* In4Ga2Te3Se3 (P3m1): PET-MAD-S 1.6+D3(BJ) (machine-learned potential) average volume per atom 30.6 Å3/atom
* WOBr$_{4}$ (tungsten(VI) oxytetrabromide) (I4), -1.5% (001) biaxial strain: rev-vdW-DF2 average volume per atom 25.5 Å3/atom
* Pb$_{2}$FeBiO$_{6}$ (Fm$\bar{3}$m): DFT-PBEsol (remark: doubtful) average volume per atom 13.5 Å3/atom
* Cs$_{2}$CdSnTeSe$_{3}$ (Cm): DFT-PBEsol average volume per atom 33.9 Å3/atom
* Gd$_{3}$Si$_{7}$ (Cmmm): HSEsol average volume per atom 18.7 Å3/atom
* ScNi$_{4}$Zn (F$\bar{4}$3m), +0.75% (001) biaxial strain: hybrid DFT (HSE06) average volume per atom 12.7 Å3/atom
* Sr$_{2}$SI$_{2}$ (P$\bar{3}$m1): PBEsol+D3(BJ) average volume per atom 34.2 Å3/atom
* HgBe$_{4}$S$_{5}$ (I$\bar{4}$): PBEsol+D3 average volume per atom 15.7 Å3/atom
* Mg3SSeTe (Imm2): MACE-MPA-0 (machine-learned potential) average volume per atom 28.1 Å3/atom
* HfMo$_{2}$S$_{8}$ (P$\bar{3}$m1): rev-vdW-DF2 average volume per atom 24.7 Å3/atom
* Mg$_{2}$Hg$_{3}$S$_{2}$Te$_{3}$ (R3m): DFT-PBEsol average volume per atom 30.0 Å3/atom
* ZnLa5S8 (I-4): PET-OMat-S (machine-learned potential) average volume per atom 23.7 Å3/atom
* rock-salt NbC (Fm-3m), -0.8% biaxial strain in the (110) plane: MEAM (force field) average volume per atom 11.7 Å3/atom [lab value: unstrained NbC (Fm-3m): volume 11.16 Å³/atom (diffraction)]
* SeO$_{3}$ (selenium(VI) oxide) (Cmcm): DFT (LDA) (remark: doubtful: it relaxed to a cell whose proportions differ from the given one's by over 8%) average volume per atom 15.3 Å3/atom [lab value: SeO3 (P-421c): volume 15.32 Å³/atom (diffraction)]
* SO$_{3}$ (sulfuric anhydride) (P$\bar{4}$2$_{1}$c): r2SCAN+D3(BJ) average volume per atom 13.0 Å3/atom [lab value: SO3 (Pna21): volume 14.34 Å³/atom (diffraction)]
* GeH3BCl5AsSi (P21/m), at 1 GPa: DFT (LDA) average volume per atom 20.5 Å3/atom
* CsCl-type lead sulphide, under an applied pressure of 3 GPa: hybrid DFT (HSE06) average volume per atom 22.8 Å3/atom [lab value: PbS (Fm-3m) at ambient pressure: volume 25.86 Å³/atom (120 K, diffraction)]
* Cd2WMoN4 (P-6m2): DFT-PBEsol average volume per atom 11.3 Å3/atom
* Sr$_{2}$HfTiSe$_{6}$ (P4mm), under an applied pressure of 1.5 GPa: PET-MAD-S 1.6 (machine-learned potential) average volume per atom 26.8 Å3/atom
* TiSi (titanium monosilicide) (Pm$\bar{3}$m): DFT-PBEsol average volume per atom 14.6 Å3/atom
* YScIn$_{2}$N$_{4}$ (R3m): SevenNet-l3i5 (machine-learned potential) average volume per atom 13.1 Å3/atom
* Nb$_{8}$AlCo$_{3}$Mo$_{4}$ (Pm$\bar{3}$m): MACE-MPA-0 (machine-learned potential) average volume per atom 15.9 Å3/atom
* CsMg4SbAs2 (P4/mmm): DFT (LDA) average volume per atom 27.0 Å3/atom
* ordered Mg$_{0.25}$Zn$_{0.75}$Se (P3m1): LDA+U average volume per atom 22.6 Å3/atom